| Compound | Space group | System | Functional | Remark | Result | lab value |
|---|---|---|---|---|---|---|
| GeSi5 | Imm2 | applied [100]–[001] shear of +2.4% | r2SCAN | doubtful | mean electron effective mass 0.28 m_e | - |
| B2 MgY | Pm-3m | started as CsCl type | PBEsol | - | density of states within about 0.4 eV of the Fermi level 1.050 states/eV per atom; shear modulus (Hill average) 20.99 GPa; Young's modulus (Hill average) 54.22 GPa; elastic constant C11 53.61 GPa; elastic constant C12 38.30 GPa; elastic constant C44 40.06 GPa | shear modulus = 26.8 GPa (Voigt average from measured stiffnesses), C11 = 53.3 GPa, C12 = 36.4 GPa, C44 = 39 GPa |
| high quartz (SiO2) | - | (10-10) plane strained biaxially by +1% | r2SCAN | - | volume 13.8 Å³/atom | unstrained SiO2 (P6222): volume = 13.23 Å³/atom (diffraction) |
| high-temperature tetragonal NbPO5 | - | biaxially strained by -3% in the (001) plane, cell otherwise fixed | PBE | - | lowest optical phonon at the zone centre (negative if imaginary) -109.8 cm⁻¹ | - |
| Hf2ZrTaSi4 | Pmm2 | - | PBEsol | - | density of states within about 0.2 eV of the Fermi level 0.447 states/eV per atom | - |
| Si3CO8 | C2 | biaxially strained by +1.5% in the (001) plane, cell otherwise fixed | PBE+D3 | - | hole mass (harmonic mean over directions) 2.164 m_e | - |
| Ti2GaSeS2 | C2 | - | PET-OMat-S (machine-learned potential) | - | bulk modulus 69 GPa | - |
| SiC3 | Imm2 | +3% uniaxial strain along [100] | GFN1-xTB (tight binding) | - | mean electron effective mass 0.72 m_e | - |
| LiCuF2 | P4/mmm | - | PBEsol | doubtful: it relaxed to a cell whose proportions differ from the given one's by over 8% | density of states within about 0.2 eV of the Fermi level 0.187 states/eV per atom; mean Fermi velocity 1.978 10⁵ m/s | - |
| alpha-Pt2Si | - | (001) plane strained biaxially by +1% | PET-OMAD-S (machine-learned potential) | - | lowest optical phonon at the zone centre (negative if imaginary) 153.0 cm⁻¹ | - |
| Sc2TaNbO8 | I-4 | -2% biaxial strain in the (001) plane | r²SCAN+D3(BJ)-ATM | - | calculated band gap 3.93 eV | - |
| Ta3HfC2 | P6_3/mmc | - | PBEsol | - | density 14.66 g/cm³; mean distance to the nearest neighbour 2.330 Å; lattice constant a 3.112 Å; lattice constant c 20.13 Å; mean distance from the Hf site to its 12 nearest neighbours 3.099 Å | - |
| Hf2S3Se | P3m1 | (0001) plane strained biaxially by +1.5% | HSE06 | - | calculated smallest direct gap 2.259 eV | - |
| RuIr | P4/mmm | - | PBE | - | volume 14.1 Å³/atom | - |
| Co4Al3Fe | P4/mmm | P4/mmm order with 50% unlike pairs | PBE | - | net magnetic moment 0.64 μB/atom | - |
| TiGe2O6 | C2 | -1.5% strain applied along the [001] axis | PBEsol | - | energy relative to the unstrained cell 0.727 meV/atom; uniaxial stress, positive in tension -0.787 GPa | - |
| Cs2LiSbI6 | Fm-3m | (001) plane strained biaxially by -0.75% | r2SCAN | doubtful | hole mass (harmonic mean over directions) 0.937 m_e | - |
| BaCaZr2O6 | Pmm2 | - | PBEsol | without LO-TO splitting | highest zone-center phonon frequency 744 cm-1 | - |
| Mg2Cd4Se3Te3 | P3m1 | pressurized to 1.5 GPa | GLLB-SC | - | calculated band gap 1.43 eV | - |
| alpha-NaS | P-62m | -2% uniaxial strain along [1-100] | PBE | - | hole mass (harmonic mean over directions) 1.053 m_e; energy relative to the unstrained cell 1.419 meV/atom; uniaxial stress, positive in tension -0.855 GPa | - |
| HfSSe | R3m | +2.4% strain applied along the [1-100] axis | LDA | doubtful: the gap is so narrow that the bands may be crossed or inverted | calculated smallest direct gap 0.823 eV | - |
| PdHf2 | Fm-3m | - | r2SCAN | - | volume 22.0 Å³/atom | PdHf2 (I4/mmm): volume = 19.48 Å³/atom (diffraction) |
| C54 TiSi2 | Fddd | +3.6% biaxial strain in the (001) plane | WC | - | density of states within about 0.2 eV of the Fermi level 0.358 states/eV per atom | - |
| Sb2STe2 | - | sheet | PBE | - | ionization energy 5.20 eV | - |